First-principles data

tetragonal Pd$_2$InGa (space group P4/mmm) | SevenNet-l3i5 (machine-learned potential) (remark: without LO-TO splitting) | highest zone-center phonon 182 cm-1
triclinic AgSO$_4$ (space group P$\bar{1}$) | PET-OMAD-S (machine-learned potential) (remark: without LO-TO splitting) | highest zone-center phonon 1071 cm-1 [lab value: AgSO4 (beta, monoclinic CuSO4-related, P21/c): highest zone-centre phonon 1184 cm⁻¹ (powder, Raman spectroscopy)]
tetragonal YCuTl$_5$ (space group P4/mmm), fixed YCuIn$_5$ cell | GGA-PBEsol (remark: without LO-TO splitting) | highest zone-center phonon 163 cm-1
Ga4Se3S (space group P63mc), -2.4% biaxial strain in the (0001) plane | HSE06+D3(BJ) (remark: without LO-TO splitting) | highest zone-center phonon 360 cm-1 [lab value: unstrained Ga4Se3S (alloy, P-6m2): highest zone-centre phonon 324.9 cm⁻¹ (300 K, Raman scattering)]
rhombohedral MgZn$_4$SeTe$_4$ (space group R3m) | r²SCAN (remark: without LO-TO splitting) | highest zone-center phonon 295 cm-1
rhombohedral CdMgSSe (space group R3m), (0001) biaxial strain, ε$_∥$ = +1.5%, ε$_⊥$ = 0 | GGA-PBEsol (remark: without LO-TO splitting) | highest zone-center phonon 345 cm-1
tetragonal CdCo$_2$P$_2$ (space group I4/mmm) | SevenNet-l3i5 (machine-learned potential) (remark: without LO-TO splitting) | highest zone-center phonon 390 cm-1
Cs2VI3F (space group Immm) | HISS (remark: without LO-TO splitting) | highest zone-center phonon 288 cm-1
tetragonal MoRu$_3$Al$_2$ (space group P4/mmm) | GGA-PBEsol (remark: without LO-TO splitting) | highest zone-center phonon 350 cm-1
tetragonal Ba$_4$SiP (space group P4/mmm) | LDA (remark: without LO-TO splitting) | highest zone-center phonon 228 cm-1
hexagonal Au$_3$Ag$_3$Al$_2$ (space group P$\bar{6}$2m) | GGA-PBEsol (remark: without LO-TO splitting) | highest zone-center phonon 283 cm-1
monoclinic In$_2$HfBr$_2$I$_4$ (space group C2/m) | r²SCAN (remark: without LO-TO splitting) | highest zone-center phonon 202 cm-1
trigonal SnPbGe$_2$Te$_6$ (space group P312), (0001) biaxial strain, ε$_∥$ = +1%, ε$_⊥$ = 0 | r²SCAN+rVV10 (remark: without LO-TO splitting) | highest zone-center phonon 272 cm-1
cubic Nb$_4$Rh$_4$Sn$_3$Sb (space group P$\bar{4}$3m), (111) plane strained biaxially by -1% | r²SCAN (remark: without LO-TO splitting) | highest zone-center phonon 229 cm-1
orthorhombic Li$_2$AgF$_3$ (space group Immm) | r²SCAN (remark: without LO-TO splitting) | highest zone-center phonon 445 cm-1
tetragonal V$_4$NbB$_4$ (space group I4/m), fixed V$_4$NbC$_4$ cell | PET-OMat-S (machine-learned potential) (remark: without LO-TO splitting) | highest zone-center phonon 722 cm-1
KSrTlCl6 (space group P312) | GGA-PBEsol (remark: without LO-TO splitting) | highest zone-center phonon 236 cm-1
orthorhombic CdHg$_4$Se$_3$Te$_2$ (space group Imm2) | SOGGA (remark: without LO-TO splitting) | highest zone-center phonon 173 cm-1
galena (PbS) (space group Fm$\bar{3}$m), +3% [110] uniaxial strain | r²SCAN+rVV10 (remark: without LO-TO splitting) | highest zone-center phonon 64 cm-1 [lab value: unstrained PbS (Fm-3m): highest zone-centre phonon 65 cm⁻¹ (at 300 K)]
hexagonal VPdNi (space group P$\bar{6}$m2) | HISS (remark: without LO-TO splitting) | highest zone-center phonon 259 cm-1
orthorhombic MgSiPAs (space group I2$_1$2$_1$2$_1$) | GGA-PBEsol (remark: without LO-TO splitting) | highest zone-center phonon 464 cm-1
monoclinic SrBiS$_2$Cl (space group C2/m), fixed CaBiS$_2$Cl cell | r²SCAN (remark: without LO-TO splitting) | highest zone-center phonon 308 cm-1
tetragonal Li$_2$BaSrSb$_2$ (space group P$\bar{4}$m2) | GGA-PBEsol (remark: without LO-TO splitting) | highest zone-center phonon 245 cm-1
tetragonal Ga$_4$CO$_4$ (space group I$\bar{4}$), +1% [110] uniaxial strain | GGA-PBEsol (remark: without LO-TO splitting) | highest zone-center phonon 754 cm-1
tetragonal Tl$_2$ZrBr$_5$I (space group I4mm) | r²SCAN (remark: without LO-TO splitting) | highest zone-center phonon 228 cm-1
monoclinic HfSn$_2$Se$_5$Te (space group Cm) | r²SCAN+rVV10 (remark: without LO-TO splitting) | highest zone-center phonon 232 cm-1
tetragonal HgCd$_2$ZnTe$_4$ (space group I$\bar{4}$) | r²SCAN (remark: without LO-TO splitting) | highest zone-center phonon 168 cm-1
rhombohedral Ca$_2$BiBr (space group R$\bar{3}$m), +2% [0001] uniaxial strain | PET-OMat-S (machine-learned potential) (remark: without LO-TO splitting) | highest zone-center phonon 175 cm-1
orthorhombic GeTe (space group Cmcm) | r²SCAN+rVV10 (remark: without LO-TO splitting) | highest zone-center phonon 269 cm-1 [lab value: GeTe (rhombohedral, R3m): highest zone-centre phonon 140 cm⁻¹ (A1 mode, Raman)]
PdIn2 (space group I4/mcm), +0.8% biaxial strain in the (100) plane | MACE-MPA-0 (machine-learned potential) (remark: without LO-TO splitting) | highest zone-center phonon 174 cm-1
cubic Mg$_4$Te$_3$O (space group P$\bar{4}$3m) | GGA-PBEsol (remark: without LO-TO splitting) | highest zone-center phonon 394 cm-1
tetragonal RuPtGa$_2$ (space group P4/mmm) | PET-OMat-S (machine-learned potential) (remark: without LO-TO splitting) | highest zone-center phonon 220 cm-1